When Ca2SrUO6 (calcium strontium uranium oxide) in R-3 is calculated with r2SCAN meta-GGA (remark: without LO-TO splitting), the highest optical phonon frequency at Γ is 716 1/cm.

We ran MACE-MPA-0 (machine-learned potential) on BaAl2HfO6 in R32 (remark: without LO-TO splitting) and found that its highest optical phonon frequency at Γ is 739 1/cm.

We ran PET-OMat-S (machine-learned potential) on TiFe2CoNi in P4mm (remark: without LO-TO splitting) and found that its highest optical phonon frequency at Γ is 279 1/cm.

We ran PET-OMAD-S (machine-learned potential) on Pb2Zn5S7 (lead zinc sulfide) in R3m (remark: without LO-TO splitting) and found that its highest optical phonon frequency at Γ is 334 1/cm.

When Ti2Ag2ZnF14 (titanium silver zinc fluoride) in C2/m is calculated with SevenNet-l3i5 (machine-learned potential) (remark: without LO-TO splitting), the highest optical phonon frequency at Γ is 608 1/cm.

When CoNiCu6 intermetallic in Cmmm is calculated with PET-OMat-S (machine-learned potential) (remark: without LO-TO splitting), the highest optical phonon frequency at Γ is 267 1/cm.

When ordered LiGa1.5Al0.5In in Immm is calculated with DFT (PBEsol) (remark: without LO-TO splitting), the highest optical phonon frequency at Γ is 329 1/cm.

We ran SevenNet-0 (machine-learned potential) on Ba6CdBiSb in P-6 (remark: without LO-TO splitting) and found that its highest optical phonon frequency at Γ is 80 1/cm.

We ran DFT-LDA on LiAlS2 (lithium aluminum sulfide) in R3m (remark: without LO-TO splitting) and found that its highest optical phonon frequency at Γ is 509 1/cm.

We ran HSE06 hybrid DFT on TiPt2Al5 intermetallic in I4/mmm (remark: without LO-TO splitting) and found that its highest optical phonon frequency at Γ is 351 1/cm.

When ReO3 (rhenium oxide) in P6/mmm (in the WO3 lattice) is calculated with r2SCAN meta-GGA (remark: without LO-TO splitting), the highest optical phonon frequency at Γ is 841 1/cm.

When ZrGeO4 in I-4m2 is calculated with rigid-ion Morse (force field) (remark: doubtful: it relaxed to a cell whose proportions differ from the given one's by over 8%; without LO-TO splitting), the highest optical phonon frequency at Γ is 981 1/cm. As measured, ZrGeO4 (I41/a) has a highest zone-centre phonon of 802 cm⁻¹ (powder, Raman spectroscopy).

We ran MACE-MPA-0 (machine-learned potential) on LuCu2As2 (lutetium copper arsenide) in P-3m1 (remark: without LO-TO splitting) and found that its highest optical phonon frequency at Γ is 196 1/cm.

We ran SevenNet-0 (machine-learned potential) on NiGe3S4 in Pmmm (remark: without LO-TO splitting) and found that its highest optical phonon frequency at Γ is 220 1/cm.

We ran SevenNet-l3i5 (machine-learned potential) on Mn2CoFe3 intermetallic in Cmmm (remark: without LO-TO splitting) and found that its highest optical phonon frequency at Γ is 319 1/cm.

We ran DFT (PBEsol) on Au2ZnSiSe2Te2 in C2 (remark: without LO-TO splitting) and found that its highest optical phonon frequency at Γ is 359 1/cm.